Calculated properties

Crystal, Space group, System, Theory, Result, experimental value
Nd7Ni6In2Sn, Amm2, (001) surface, DFT-r2SCAN, adsorption energy of whole N2 in r2SCAN -1.92 eV, -
CrSbSe3, "Pnma, orthorhombic", -, r2SCAN+rVV10, net moment 0.60 μB/atom, "net moment 0.6 μB/atom (at 1.8 K, by magnetometry, on a polycrystal)"
Sc2WAl3, P4/mmm, (110) surface, DFT-r2SCAN, work function 4.16 eV, -
Na3CuO2, "Ibam, orthorhombic", -, DFT-r2SCAN, bulk modulus 57 GPa, -
SrY2Zr6N9, C2/m, -, DFT-r2SCAN, density 6.64 g/cm³; energy above competing phases 24 meV/atom; cohesive energy 6.70 eV/atom; states at Fermi level 0.26 per eV per atom, -
CaMo2O4, "Fd-3m, cubic", -, r2SCAN+U, shear modulus 25 GPa; Young's modulus 72 GPa, -
Ti2Ni4Pd5Al(112) surface, "P4/mmm, tetragonal", without spin polarization, DFT-r2SCAN, surface energy 2.12 J/m2, -
CuBS2, "Pna21, orthorhombic", -, DFT-r2SCAN, density 4.07 g/cm³; cohesive energy 4.44 eV/atom, -
Zr6Sn2C, "Fm-3m, cubic", -, DFT-PBEsol, calculated band gap 0.00 eV, -
LiDyS2, "R-3m, rhombohedral", -, DFT-HSE06, density 4.79 g/cm³; energy above competing phases -41 meV/atom, -
Cs2Rb3Na2Ag8V5O20, I222, -, r2SCAN+rVV10, net moment 0.00 μB/atom, -
Nd4CuAl3O12, "P-1, triclinic", -, DFT-r2SCAN, volume 10.8 Å³/atom, -
IrSi2, "C2/m, monoclinic", -, DFT-r2SCAN, bulk modulus 194 GPa, -
Ba2PdHfO5, P4/mmm, -, DFT-HSE06, volume 15.3 Å³/atom, -
RbLiSc2O4, P63/mmc, -, DFT-HSE06, energy of formation -2.91 eV/atom, -
Mg5Te4S, "I-4m2, tetragonal", -, r2SCAN+rVV10, energy of formation -1.12 eV/atom, -
tetragonal perovskite PbTiO3, -, -, DD-r2SCANH with spin-orbit coupling, excess of the least direct gap over the band gap by DD-r2SCANH 0.80 eV, -
La2Nb3Si4, "Pnma, orthorhombic", -, DFT-r2SCAN, bulk modulus 118 GPa, -
CaBi4Ti4O15, Cmc21, elements: metals, DFT-r2SCAN, energy of the cheapest swap of two unlike atoms 0.18 eV, -
Fe9Ga(312) surface, "P4/m, tetragonal", -, DFT-r2SCAN, surface energy 2.44 J/m2, -
SiC, "P63, hexagonal", -, DFT-HSE06, volume 10.4 Å³/atom, "SiC (27-layer polytype, R3m): volume 10.34 Å³/atom (diffraction)"
CsNdTe2, "R-3m, rhombohedral", -, DFT-HSE06, density 5.26 g/cm³; energy above competing phases -85 meV/atom, -
Mg12Cu2Zn7(0001) surface, "P-3, trigonal", -, DFT-r2SCAN, work function 3.97 eV, -
ThHfO4, "P2/c, monoclinic", -, DFT-r2SCAN, energy of formation -3.95 eV/atom, -